- Ac4Se3STe2 (space group No. 8), +0.5% uniaxial strain along [010]: PBEsol mean atomic volume 33.9 A^3/atom
- In4GaP4Sb (space group No. 44): SOGGA mean atomic volume 25.6 A^3/atom
- ScCoIr2B2 (space group No. 66), +2% biaxial strain in the (010) plane: HSE06 (remark: doubtful: the differences between the cells may be largely numerical noise or rounding) N(E) within ~0.4 eV of EF 0.250 states/eV per atom
- MgCd2Hg2S5 (space group No. 44): PET-OMAD-S (machine-learned potential) (remark: without LO-TO splitting) maximum zone-center phonon frequency (no LO-TO splitting) 348 cm-1
- TaMoW2 (space group No. 225), on the lattice of TaNbW2: LAK N(E) within ~0.2 eV of EF 0.386 states/eV per atom
- HfZn2Ge (space group No. 123): r²SCAN mean atomic volume 16.1 A^3/atom
- MgZr2O5 (space group No. 63): r²SCAN (remark: without LO-TO splitting) maximum zone-center phonon frequency (no LO-TO splitting) 728 cm-1
- Ca3CoC4 (space group No. 12), +0.5% biaxial strain in the (100) plane: r²SCAN maximum first-shell Co–neighbour separation r_max 1.801 Å, εzz (z normal to the (100) plane) -0.491 %
- In2AlGaS2Se2 (space group Pm): r2SCAN+D3(BJ) computed E_gap 1.46 eV
- CuBiOTe (space group No. 129), +1.5% uniaxial strain along [100], other dimensions held: PET-MAD-S 1.6 (machine-learned potential) (remark: without LO-TO splitting) maximum zone-center phonon frequency (no LO-TO splitting) 373 cm-1
- Y2ZnGeN4 (space group No. 82): PET-OMAD-S (machine-learned potential) mean atomic volume 14.3 A^3/atom
- InAl2PAs2 (space group No. 119), -2% uniaxial strain along [110]: PBEsol mean atomic volume 23.5 A^3/atom
- C2Cl4S2 (space group No. 14), at 6 GPa: LDA computed E_gap 2.52 eV
- SrCaMgTe3 (space group No. 15): r²SCAN mean atomic volume 32.2 A^3/atom
- Ca4N2ClI (space group No. 187): PBEsol bulk elastic modulus 60 GPa
- SnGeC4 (space group No. 156): HSE06 computed E_gap 0.00 eV
- Zn2Si (space group No. 225): HSE06 (remark: doubtful) N(E) within ~0.4 eV of EF 0.170 states/eV per atom
- tetragonal molybdenum dioxide: SevenNet-l3i5 (machine-learned potential) mean atomic volume 12.2 A^3/atom; vs measured: volume 11.02 Å³/atom (diffraction)
- MgV2Se4 (space group No. 12): r²SCAN (remark: doubtful: a missing or small moment may come from starting with too little spin, or none) lowest zone-center optical phonon frequency (negative if imaginary) 93.80 cm-1
- W2IrRh (space group No. 139): MACE-MPA-0 (machine-learned potential) Hill shear modulus 190.4 GPa, polycrystalline Young's modulus (Hill) 481.4 GPa, C11 525.3 GPa, C12 282.0 GPa, C13 203.5 GPa, C33 632.3 GPa
- AgBSnO4 (space group No. 82): r2SCAN+rVV10 (remark: doubtful: it includes the strain energy of another functional's geometry) formation energy from the elements -1.66 eV per atom
- NiTi (space group No. 11), +2% uniaxial strain along [100]: HISS mean atomic volume 13.4 A^3/atom; vs measured: unstrained NiTi (P21/m): volume 13.69 Å³/atom (diffraction)
- VW2 (space group No. 139): PBEsol in-plane ρ0 × λ (⊥ c) 8.461 10⁻¹⁶ Ω m², ρ0 × λ (∥ c) 8.873 10⁻¹⁶ Ω m²
- CaMg3O2S2 (space group No. 5): SevenNet-l3i5+D3(BJ) (machine-learned potential) mean atomic volume 16.2 A^3/atom
- BaPb3O4 (space group No. 107), -0.75% uniaxial strain along [100]: PBEsol static k value 16.9
- TiRhAl2 (space group No. 123): OFR2 N(E) within ~0.2 eV of EF 0.661 states/eV per atom, mean Fermi speed 3.449 10⁵ m/s
- BaCd5 (space group No. 191): PBEsol formation energy from the elements -0.25 eV per atom
- Pb3CdSe4 (space group C2/m), -1.5% biaxial strain in the (010) plane: GFN1-xTB (tight binding) strain energy per atom 4.135 meV per atom, mean in-plane stress σ∥ (positive = tensile) -1.774 GPa
- CuSiAsS (space group No. 160): HSE06 mean atomic volume 19.3 A^3/atom
- Cs2RbKCl3F (space group No. 6): r²SCAN computed E_gap 5.47 eV
- Na2ThBrCl5 (space group No. 8): r2SCAN+D3(BJ)-ATM highest phonon frequency at q = 0 for the cell used in the calculation 283.6 cm-1, energy relative to the composition-weighted average of Na2ThBr6 and Na2ThCl6 in their P-31m forms 1.146 meV per atom
- MgVO3 (space group No. 63), -2% uniaxial strain along [001]: PBEsol+U net spin moment 0.20 μB/atom